Calculated properties

Compound; Space group; Case; measured; Method; Remark; Result
AuCuSn2; P-3m1; (10-10) surface, 7.3 Å film; -; r²SCAN+rVV10+SOC; -; electronic DOS in a window of about ±0.2 eV centered on the Fermi energy 0.508 states/eV per atom
theta-Al2O3; -; substitutional germanium on the aluminum site (Ge_Al) (4-fold site), 25% Ge; undoped Al2O3 (θ, C2/m): band gap = 7.4 eV; revPBE; -; "calculated maximum gap around the Fermi energy 1.639 eV; calculated HOMO-LUMO energy gap ΔEHL 0.000 eV"
Sb2Se3; #62; free-standing 2D crystal, 2 layers; Sb2Se3 (Pnma): electron affinity = 4.15 eV; PBE+D3(BJ); -; conduction band minimum below the vacuum level 4.2 eV
MnFePtNi5; #123; substitutional lithium on the nickel site (Li_Ni) (next to 4 Mn and 8 Ni), 20% Li; -; GGA-PBEsol; -; "electronic DOS in a window of about ±0.4 eV centered on the Fermi energy 0.772 states/eV per atom; degree of spin polarisation around EF -22.93 %; total spin moment per cell 8.912 μB; maximum local spin moment 3.362 μB"
NaFeAs; P4/nmm; (100) surface, 7.9 Å film; -; GGA-PBEsol; doubtful; electronic DOS in a window of about ±0.2 eV centered on the Fermi energy 1.272 states/eV per atom
MoCrSi2; #4; -; -; r²SCAN; -; E_f -0.2 eV/atom
(001) monoclinic Co3Se4 surface; -; 15.8 Å film; -; GGA-PBEsol; -; electron work function 5.1 eV
BaPbS2O8; #26; neutral sulfur vacancy (V_S) (site 2 of 2), 24-atom cell; -; SCAN; -; "total spin moment per cell 2 μB; maximum local spin moment 0.839 μB"
Co3Pd2; I4/mmm; (110) surface, 5.5 Å film; -; GGA-PBEsol; -; electron work function 4.9 eV
chalcopyrite LiInTe2; -; -; -; GGA-PBEsol; -; volume 32 Å3/atom
CrMn2O6; -; substitutional vanadium on the chromium site in a sheet, 1 in 4; -; GGA-PBEsol; -; "total spin moment per cell 31 μB; maximum local spin moment 2.855 μB"
Si2GeO6; #5; neutral germanium vacancy (V_Ge), 36-atom cell; -; GGA-PBEsol; doubtful; maximum local spin moment 0.742 μB
Zn4Hg4S4Te3Se; #156; -; -; MACE-MPA-0 (machine-learned potential); -; bulk modulus B 46 GPa
bcc K; -; -; volume = 71.77 Å³/atom (66 K, diffraction); revPBE; -; volume 67 Å3/atom
YSb; Immm; -; YSb (Fm-3m): volume = 29.28 Å³/atom (diffraction); SevenNet-l3i5 (machine-learned potential); -; volume 30 Å3/atom
TiCuSb; #194; -; -; GGA-PBE; -; calculated VBM–CBM gap 0.0 eV
(100) PdNiSi2 surface; #31; 11.9 Å film; -; GGA-PBEsol; -; electronic DOS in a window of about ±0.2 eV centered on the Fermi energy 0.377 states/eV per atom
C15 ScAl2; Fd-3m; -; -; LDA; -; electronic DOS in a window of about ±0.4 eV centered on the Fermi energy 0.557 states/eV per atom
(11-20) HfTaC2 surface; #166; 9.6 Å film; -; GGA-PBE; doubtful: it includes the strain energy of another functional's geometry; surface energy 3.6 J m⁻²
HfSSe; -; free-standing 2D crystal; -; GGA-PBEsol; -; conduction band minimum below the vacuum level 5.2 eV
YScNb2O8; #3; neutral antisite yttrium on the niobium sublattice (Y_Nb) (6-fold site), 24-atom cell, from the pure elements; -; MACE-MPA-0+D3(BJ) (machine-learned potential); -; formation energy 2.2 eV
CoP; -; slab cut parallel to the (100) plane, about 8 Å thick, with B for the outermost P; -; WC; -; calculated VBM–CBM gap 0.0 eV
(001) TiCu2 surface; #63; 8.7 Å film; -; r²SCAN; -; calculated VBM–CBM gap 0.0 eV
In2GaAl3N6; #8; neutral aluminum interstitial (Al_i), 36-atom cell; -; GGA-PBEsol; -; "calculated maximum gap around the Fermi energy 1.232 eV; calculated HOMO-LUMO energy gap ΔEHL 0.000 eV"
Cd4ZnSe4Te; #8; neutral cadmium vacancy (V_Cd) (site 1 of 4), 30-atom cell, from the pure elements; -; LDA; doubtful: it includes the strain energy of another functional's geometry; formation energy 2.7 eV
(11-20) VCrMo2N4 surface; #164; 4.2 Å film; -; GGA-PBE; doubtful; "mean NN distance 1.989 Å; film thickness (nucleus to nucleus) 2.707 Å; shortest interatomic distance 1.936 Å"
ZnSiN2; R3m; (11-20) surface, 7.7 Å film; -; PBEsol+D3(BJ); -; conduction band minimum below the vacuum level 4.3 eV
(11-20) CoAgCu2Al6 surface; #156; 8.3 Å film; -; GGA-PBEsol; -; electron work function 4.6 eV
LaYGa2O6; #155; -; -; GGA-PBE; -; volume 12 Å3/atom
SnC; #186; substitutional iron on the tin site (Fe_Sn) (site 2 of 2), 1 in 16; -; GGA-PBE; doubtful: the moment doesn't fit the electron count, so bands are partly filled on this k-mesh; "total spin moment per cell 2.117 μB; maximum local spin moment 1.695 μB"
Mo3RuNi2Si3; #156; neutral antisite ruthenium on the nickel sublattice (Ru_Ni) (next to 5 Mo and 3 Si), 36-atom cell; -; GGA-PBE; -; electronic DOS in a window of about ±0.4 eV centered on the Fermi energy 0.458 states/eV per atom
AlBNP; #160; neutral phosphorus interstitial (P_i), 28-atom cell; -; LDA; doubtful; "total spin moment per cell 0.000 μB; maximum local spin moment 0.000 μB"